Simulation summary

Within PBE0, orthorhombic Mg10Si3O14(OH)4 (Pnn2, No. 34) is found to have a calculated energy band gap of 7.9 eV.
chalcopyrite LiGaTe2 (I-42d) was studied in r²SCAN, where its calculated energy band gap equals 2.1 eV. Measurements on it find a band gap of 2.31 eV (chalcopyrite).
Within GGA-PBEsol, zabuyelite (Li2CO3) (C2/c) is found to have a calculated energy band gap of 5.1 eV. Experiment gives it an optical gap of 7.5 eV (roughly, between 7.1 and 7.6 eV by the onset's assumed shape, at 295 K, by reflection electron energy loss spectroscopy).
Within MS2, triclinic K2Mn(SO4)2·2H2O (P-1, No. 2) is found to have a calculated energy band gap of 3.6 eV.
AlAs was studied in r2SCAN0, where its calculated energy band gap equals 2.9 eV. Measurements on it find a band gap of 2.16 eV (cubic, indirect).
Within B3LYP, α-Cs3Sb2Cl9 (P321, No. 150) is found to have a calculated energy band gap of 3.7 eV. In the lab, it shows an optical gap of 2.86 eV (single crystal, 295 K, UV-vis absorption edge).
Within TASK, ilmenite NaBiO3 (using the r²SCAN-relaxed structure) is found to have a calculated energy band gap of 2.3 eV. Experiment gives it a band gap of 2.6 eV.
Within an optimally tuned hybrid with spin-orbit coupling, tetragonal Tl6SI4 (P4/mnc, No. 128) (lattice parameters and atomic positions from r2SCAN+rVV10) is found to have a calculated energy band gap of 2.2 eV. As measured, Tl6SI4 (P4/mnc) has a band gap of 2.04 eV.